Calculated properties

MgRuIrAl intermetallic (space group F-43m) | PET-OMat-S (machine-learned potential) | ΔH_f -0.44 eV atom⁻¹
barium arsenide (Ba3As2) (space group P-3m1) | DFT (PBEsol) | volume 36.3 Å^3/atom
SiCl3 (space group R-3), under 8 GPa pressure | rVV10 (remark: without LO-TO splitting) | maximum zone-center phonon frequency (no LO-TO splitting) 641 1/cm
magnesium oxide (MgO) (space group P42/mnm), uniaxial strain ε = -0.5% along [110] | PET-OMAD-S (machine-learned potential) | volume 12.4 Å^3/atom; vs experiment: unstrained MgO (Fm-3m): volume = 9.34 Å³/atom (diffraction)
Cu4BP (space group P4/mmm), at the lattice parameters of Ni4BP | DFT (PBEsol) | density of states N(E) averaged over approximately E_F ± 0.2 eV 0.371 states/eV per atom | Drude plasma energy ħω_p averaged over directions 8.421 eV | intraband plasma energy for polarisation parallel to the basal plane 8.513 eV | ω_p ∥ c 8.234 eV | directionally averaged resistivity–mean free path product 6.163 10⁻¹⁶ Ω m² | in-plane ρλ product 5.971 10⁻¹⁶ Ω m²
CdBeSSe (space group Pmn21) | DFT (r2SCAN) | theoretical E_gap 2.48 eV
half-Heusler HfRhAs (space group F-43m) | DFT (LDA) | ΔH_f -0.99 eV atom⁻¹
tin bromide (SnBr2) (space group C2/m), uniaxial strain ε = +1.5% along [100] | r2SCAN+rVV10 | lowest zone-center optical phonon frequency (negative if imaginary) 10.96 1/cm
Nb4Rh4Ga2BiSb (space group I-4) | MACE-MPA-0 (machine-learned potential) | lowest zone-center optical phonon frequency (negative if imaginary) 96.38 1/cm
MgCd4S2Se3 (space group R3m), -4.5% uniaxial strain along [0001], other dimensions held | DFT (r2SCAN) | E_strain 15.22 meV atom⁻¹ | stress along the uniaxial loading direction (positive for tension) -4.057 GPa
manganese chromium selenide (MnCr2Se4) (space group P-1) | DFT (PBEsol) | highest spin magnetic moment among all atomic sites 3.874 Bohr magnetons
AuCuGa2O4 (space group P-6m2), at 4 GPa | DFT (PBEsol) (remark: without LO-TO splitting) | maximum zone-center phonon frequency (no LO-TO splitting) 748 1/cm